[GGA-PBEsol] IrCoSi₂ (P2₁): cell parameter a = 4.568 Å, cell length b = 4.599 Å, c-axis lattice parameter = 4.584 Å, density = 10.60 g/cm3, nearest-neighbor distance averaged over all atoms = 2.362 Å, ∠(a, c) of the conventional cell = 90.09 °
[r²SCAN] Zr₂Fe (I4/mcm): E_f = 0.03 eV per atom
[GGA-PBEsol] CdMnTe₂ (P3̄m1) (remark: not the ground state): density of states N(E) averaged over approximately EF ± 0.2 eV = 0.266 states/eV per atom, average Fermi velocity = 3.662 10⁵ m/s, spin polarization near EF = 15.15 %, maximum site-projected spin moment = 4.348 Bohr magnetons
[SevenNet-l3i5 (machine-learned potential)] ordered Ge₀.₂₅Si₀.₇₅ (R3m): E_f = 0.01 eV per atom
[LDA] Al2S3 (R-3c), (0001) surface, 8.2 Å film: electron affinity = 4.89 eV
[GGA-PBEsol] RuIrNiSi₆ (Imm2), (100) face, film 7.8 angstroms in thickness: nearest-neighbor distance averaged over all atoms = 2.350 Å, vertical distance between the film's topmost and bottommost nuclei = 5.852 Å, shortest interatomic distance = 2.285 Å
[GGA-PBE] SrPd2PAs (P4mm): cell parameter a = 4.268 Å, c-axis lattice parameter = 5.373 Å
[PBE+D3] CdZnSe2 (P3m1), Te substituting for Se (next to 3 Cd and 1 Zn), 1 in 18: calculated largest spacing between adjacent energy levels near the Fermi level = 0.709 eV, calculated energy separation between the highest filled and lowest empty states = 0.709 eV; vs lab value: undoped CdZnSe2 (alloy, F-43m): band gap 2.1 eV (experimental value quoted from Adachi's 2009 compilation)
[r²SCAN] ScOs2 (P63/mmc): volume per atom = 16.5 Å³/atom
[LDA] Li₄Rh₂ZnPb (R3m), neutral point defect V_{Li} (site 4 of 4), relative to the pure elements, supercell of 32 atoms (remark: doubtful: it includes the strain energy of another functional's geometry): ΔEf = 1.43 eV
[r²SCAN] Au₃In (Pmmn): density of states N(E) averaged over approximately EF ± 0.4 eV = 0.293 states/eV per atom
[WC] L12 PtCu₃: density of states N(E) averaged over approximately EF ± 0.2 eV = 0.417 states/eV per atom